Task: estimate the r2SCAN result for HfSnO4 [#65].
Answer: atomic volume 12 Å3/atom

Task: estimate the PBEsol result for Cd4MgZnSe4Te2 [#25] (under 3 GPa pressure).
Answer: atomic volume 27 Å3/atom

Task: estimate the r2SCAN result for Cu5AuSn2 [#38].
Answer: atomic volume 15 Å3/atom

Task: estimate the rev-vdW-DF2 result for TiReTe4 [#59].
Answer: atomic volume 25 Å3/atom

Task: estimate the MACE-MPA-0 (machine-learned potential) result for MnFe3Si4 [#146] ((0001) plane strained biaxially by -1.6%).
Answer: atomic volume 11 Å3/atom

Q: What does LDA give for Cs2MgGe [Cmcm]?
A: The atomic volume is 38 Å3/atom.

Task: estimate the rev-vdW-DF2 result for Sn3HfS3Se5 [#156].
Answer: atomic volume 25 Å3/atom

Task: estimate the HSE06 result for Au5Al [#59].
Answer: atomic volume 17 Å3/atom

Task: estimate the HSE06 result for Ba2RuN2 [#139].
Answer: atomic volume 23 Å3/atom

Task: estimate the r2SCAN+rVV10 result for CoNiAl2 [#123].
Answer: atomic volume 11 Å3/atom

Q: What does SCAN+rVV10 give for CuAl2-type FeSn2 (remark: doubtful)?
A: The atomic volume is 19 Å3/atom.
As measured, FeSn2 (I4/mcm) has a volume of 18.97 Å³/atom (diffraction).

Q: What does PBEsol give for Ca2HgO2I2 [C2/m]?
A: The atomic volume is 23 Å3/atom.

Task: estimate the r2SCAN result for PbHg3Te4 [I-42m].
Answer: atomic volume 39 Å3/atom

Q: What does r2SCAN give for RuPd2Pt6 [#71]?
A: The atomic volume is 15 Å3/atom.

Q: What does HSE06 give for Cd2SiGeO6 [#146]?
A: The atomic volume is 11 Å3/atom.

Q: What does HSE06 give for KNaBeGeBr6 [#146]?
A: The atomic volume is 35 Å3/atom.

Task: estimate the r2SCAN+D3(BJ) result for VPt2S2Se4 [P3m1] (spins ferromagnetic).
Answer: atomic volume 20 Å3/atom

Task: estimate the PBEsol result for AuGaO2 [#194].
Answer: atomic volume 12 Å3/atom

Task: estimate the AM05 result for CsRbHg2SbP [#164].
Answer: atomic volume 34 Å3/atom

Task: estimate the PBEsol result for Ta2W3Mo2 [#166] ((0001) plane strained biaxially by -1%).
Answer: atomic volume 16 Å3/atom

Q: What does r2SCAN give for Y2Pd2O5 [#84]?
A: The atomic volume is 12 Å3/atom.

Task: estimate the PBEsol result for Co4V2Si3Ge [Amm2] (remark: doubtful).
Answer: atomic volume 12 Å3/atom

Q: What does HSE06 give for Ag2GeSSe2 [#36] ((001) plane strained biaxially by -1.2%)?
A: The atomic volume is 24 Å3/atom.

Q: What does r2SCAN give for Sr3MoS6 [#14]?
A: The atomic volume is 25 Å3/atom.